First-principles data

crystal, symmetry, system, theory, remark, result, lab value
NaMgNdHg, F-43m, -, DFT (r2SCAN), not the ground state, formation energy -0.14 eV/atom, -
Cs3Sb2I9, P-3m1, +0.8% biaxial strain in the (0001) plane, DFT (PBE), without LO-TO splitting, highest phonon wavenumber at q = 0 (without LO–TO splitting) 157 cm-1, "unstrained Cs3Sb2I9 (layered polymorph, P-3m1): highest zone-centre phonon 166.3 cm⁻¹ (powder, 300 K, Raman spectroscopy)"
Lu3Fe2Si3, Cmcm, -, DFT (PBE), -, cell parameter a 4.038 Å; lattice parameter b 10.24 Å; c 13.33 Å, -
RuCo6, Cmcm, -, DFT (PBE), doubtful: it includes the strain energy of another functional's geometry, formation energy 0.36 eV/atom, -